Mg3ZnO4 (Cmmm) | GW (G0W0 from PBE) | calculated bandgap: 5.61 eV
Hf2TiS3Se3 (Cm), +1.5% (001) biaxial strain, out-of-plane dimension fixed | hybrid DFT (HSE06) | calculated bandgap: 0.98 eV
TiTa2W3 (P2/m), +2.4% (100) biaxial strain, out-of-plane dimension fixed | DFT (PBE) | calculated bandgap: 0.00 eV
MgZnO2 (P3m1), +1% (0001) biaxial strain, out-of-plane dimension fixed | GW (G0W0 from PBE) | calculated bandgap: 3.02 eV; vs measured: Mg0.5Zn0.5O (alloy): band gap = 4.5 eV (film, metastable solid solution)
Tl2Ga2SSe3 (P3m1) | PBE+D3(BJ) (remark: doubtful: the gap is so narrow that the bands may be crossed or inverted) | calculated bandgap: 0.13 eV
NbMo2S4TeSe, ultrathin sheet | DFT (PBEsol) | calculated bandgap: 0.00 eV
KNaSbNbO6 (Pmmm) | HSE06@PBE | calculated bandgap: 3.18 eV
tetragonal Sr2MgWO6 | HSEsol | calculated bandgap: 4.29 eV; vs measured: optical gap = 3.6 eV (at room temperature, from the onset of optical absorption)
TaNbO5 (P21/m), +3% biaxial strain in the (001) plane | AM05 | calculated bandgap: 1.58 eV
beta-LaSc3B4O12, -3% [1-100] uniaxial strain | hybrid DFT (HSE06) | calculated bandgap: 6.41 eV
YAlO3 (R-3c) | PW91 | calculated bandgap: 5.13 eV
SiSe2 (P6222) | DFT (PBEsol) | calculated bandgap: 0.92 eV; vs measured: SiSe2 (phase not stated): band gap = 2.4 eV
LuCdAlC2 (P-4m2) | HSE06@PBE | calculated bandgap: 1.24 eV
Cd3Ga2O6 (R3m), -1.5% [11-20] uniaxial strain | DFT (PBEsol) | calculated bandgap: 0.00 eV
SnGe3SSe3 (Pm), +3.6% uniaxial strain along [010], other dimensions held | DFT-LDA | calculated bandgap: 0.59 eV
3C-SiC (F-43m) | GW (G0W0 from PBE) | calculated bandgap: 2.20 eV; vs measured: band gap = 2.39 eV (cubic, 300 K)
BaH2 (P42/mnm) | PBE0@PBE | calculated bandgap: 3.60 eV
KScSTe (Pmm2) | revPBE | calculated bandgap: 1.18 eV
AlTiCN (R3m) | DFT (PBE) | calculated bandgap: 0.00 eV
Ba2ZrTiSe6 (Pmm2), at 6 GPa | DFT (r2SCAN) | calculated bandgap: 0.00 eV
Ta2AsP (Imm2), +1% uniaxial strain along [010], other dimensions held | DFT (PBE) | calculated bandgap: 0.00 eV
Zn3As2S2Cl8 (C2/m) | HSE06@PBE | calculated bandgap: 3.53 eV
KYPdO3 (Imm2) | hybrid DFT (HSE06) | calculated bandgap: 2.58 eV
RhCoAl2 (P4/mmm), -0.75% [100] uniaxial strain | SCAN | calculated bandgap: 0.00 eV
Ge5Si9 (R3m) | DFT (PBEsol) | calculated bandgap: 0.44 eV
YZn2 (P63/mmc) | DFT (PBEsol) | calculated bandgap: 0.00 eV
WSSe, ultrathin sheet | hybrid DFT (HSE06) (remark: doubtful: the step to a band edge, which was taken from another method's bands, may not hold here) | calculated bandgap: 2.44 eV
LuSi2TaO8 (I-4m2) | DFT (PBEsol) | calculated bandgap: 3.56 eV
TaV2WCN3 (P3m1) | DFT (PBEsol) | calculated bandgap: 0.00 eV
GaB3N3Sb (Pmm2) | TPSS | calculated bandgap: 0.00 eV
GaB5N3P3 (P-6m2), at p = 1 GPa | GLLB-SC | calculated bandgap: 0.93 eV
V2SnGeH2 (Pmm2) | DFT (r2SCAN) | calculated bandgap: 0.00 eV